{"formula": "matlockite (PbFCl)", "case": "(100) face, 6.0 Å thick", "xc": "HSE06@PBE", "theoretical Eg [eV]": 4.21, "expt.": "bulk PbFCl (P4/nmm): band gap 5.2 eV (single crystal, reflection spectroscopy)"}
{"formula": "Ag₃Ca₃SbP₂", "sg": "P6̄2m", "xc": "DFT-r2SCAN", "volumetric mass density [g cm⁻³]": 5.353, "mean nearest-neighbour (NN) spacing [Å]": 2.822, "length of lattice vector a [Å]": 7.220, "c [Å]": 8.623, "average distance from Sb to its 9 nearest neighbors [Å]": 3.062}
{"formula": "ordered Hf₀.₅Zr₀.₅", "case": "slab model of the (112̄0) surface, ≈10 Å thick, Hf → Fe substitution at the outermost Hf sites", "xc": "DFT-PBE", "vacuum work function [eV]": 3.35}
{"formula": "sodium palladium hydride Na₂PdH₄", "sg": "I4/mmm", "xc": "DFT-PBE", "direction-averaged optical dielectric constant": 3.535, "orientationally averaged refractive index in the long-wavelength limit": 1.880, "Δn (ne − no)": -0.029}